## Mo2SSe2Te (space group P3m1, trigonal), in the Hf2SSe2Te lattice
r²SCAN+rVV10 results
softest optical mode frequency at q = 0 (negative if unstable): 13.03 cm-1

## MgHgSn2As4 (space group I-4, tetragonal)
DFT (PBEsol) results
ΔEf: -0.13 eV/atom

## CsZn2BO3Cl2 (space group R32, rhombohedral), -1.5% (0001) biaxial strain
SevenNet-0 (machine-learned potential) results
softest optical mode frequency at q = 0 (negative if unstable): 30.72 cm-1

## TaNO (space group C2/m, monoclinic), -4.5% strain applied along the [001] axis
r²SCAN+D3(BJ) results
calculated band gap: 2.67 eV
measured: unstrained TaNO (C2/m): band gap = 2.03 eV (powder, optical)